Simulation summary

CuPtPTe2 [Cmc2_1, No. 36], +1% isotropic strain within the (100) plane / PET-OMat-S (machine-learned potential) / volume: 22.2 Å³/atom
CuCoAgIr [P3m1, No. 156] / DFT-LDA / volume: 13.0 Å³/atom
zinc orthovanadate (Zn3V2O8) [R-3m, No. 166], +1% isotropic strain within the (0001) plane / DFT (PBEsol) / volume: 11.1 Å³/atom
A-lanthanum oxide / PET-OMat-S (machine-learned potential) / volume: 16.6 Å³/atom [expt.: La2O3 (Ia-3): volume 18.62 Å³/atom (diffraction)]
InGeTe4 [Cmc2_1, No. 36], at p = 1.5 GPa / rev-vdW-DF2 / volume: 28.8 Å³/atom
InNbScC [P-3m1, No. 164] / r2SCAN+SOC / volume: 17.0 Å³/atom
GaAl3P4 [Amm2] / r2SCAN meta-GGA / volume: 20.4 Å³/atom
SnHf2 [I4/mmm, No. 139], +1.5% isotropic strain within the (001) plane / r2SCAN+SOC / volume: 22.0 Å³/atom
N-niobium pentoxide, -1.5% isotropic strain within the (100) plane / HSE06 hybrid DFT / volume: 13.8 Å³/atom [expt.: unstrained Nb2O5 (C2/c): volume 11.91 Å³/atom (diffraction)]
SnTiBa2O6 [P4/mmm, No. 123] / r2SCAN meta-GGA / volume: 13.5 Å³/atom
In6CuSb2 [P-62m, No. 189], P-62m ordering, 50% unlike pairs / r2SCAN meta-GGA / volume: 25.5 Å³/atom
SnCdTeSe [P4/mmm], at 2 GPa / DFT (PBEsol) / volume: 25.8 Å³/atom
Al5Pt2Ti [I4/mmm, No. 139], +1.2% uniaxial strain parallel to [100] / DFT (PBEsol) / volume: 15.1 Å³/atom
C14H16Cl2N2O6 [P-1, No. 2], at p = 2 GPa / r2SCAN+D3(BJ) / volume: 8.4 Å³/atom [expt.: C14H16Cl2N2O6 (P-1) at ambient pressure: volume 9.91 Å³/atom (180 K, diffraction)]
Pd3LuB [Pm-3m, No. 221] / LDA+U / volume: 14.7 Å³/atom [expt.: volume 13.68 Å³/atom (diffraction)]
AlCoFe2C [P4/mmm, No. 123] / DFT-LDA (remark: doubtful) / volume: 9.7 Å³/atom
Bi6FeO12 [R-3, No. 148] / r2SCAN meta-GGA / volume: 14.5 Å³/atom
SnHf3Cd4O12 [P-1, No. 2], -3% uniaxial strain parallel to [001] / PET-OMat-S (machine-learned potential) / volume: 12.5 Å³/atom
PuPt2Si2 [P4/nmm] / r2SCAN meta-GGA (remark: not the ground state) / volume: 17.5 Å³/atom
Fe3Ge [Pm-3n, No. 223] / MACE-MPA-0 (machine-learned potential) / volume: 12.2 Å³/atom [expt.: Fe3Ge (P63/mmc): volume 12.21 Å³/atom (diffraction)]
MoTi4 [I4/m, No. 87], +1.5% uniaxial strain parallel to [100] / PET-OMat-S (machine-learned potential) / volume: 17.0 Å³/atom
PdPt2Se6 [P-31m, No. 162] / rev-vdW-DF2 / volume: 20.8 Å³/atom
Ag3Nb [P4/nmm, No. 129] / r2SCAN meta-GGA / volume: 17.4 Å³/atom
Fe4Co3 [I4/mmm], at 4 GPa / DFT (PBEsol) / volume: 10.8 Å³/atom
Bi4Te3 [R-3m, No. 166] / r2SCAN+D3(BJ) / volume: 35.0 Å³/atom
cubic titanium disulfide, -0.8% uniaxial strain parallel to [001] / r2SCAN-L / volume: 19.4 Å³/atom [expt.: unstrained TiS2 (C2/m): volume 39.12 Å³/atom (diffraction)]
PbCuLa [P6_3mc, No. 186], -1.5% isotropic strain within the (10-10) plane / r2SCAN meta-GGA / volume: 25.0 Å³/atom
In3AuPd12 [P4/mmm, No. 123] / DFT (PBEsol) / volume: 15.5 Å³/atom
WSSe [Pm, No. 6], +2.25% uniaxial strain parallel to [001] / r2SCAN+D3(BJ) / volume: 19.7 Å³/atom
SrMgO4 [C2], +0.5% biaxial strain in the (100) plane / DFT (PBEsol) / volume: 12.2 Å³/atom
FeCs2BrF6 [I4/mmm, No. 139], in the ferromagnetic phase / r2SCAN meta-GGA (remark: doubtful: the cells may differ in a second way, such as a distortion that only some of them made, so their differences needn't come from the stated change) / volume: 19.9 Å³/atom
TiSrP2O8 [P-3m1, No. 164] / HSE06 hybrid DFT / volume: 13.1 Å³/atom [expt.: TiSrP2O8 (C2/c): volume 12.90 Å³/atom (293 K, diffraction)]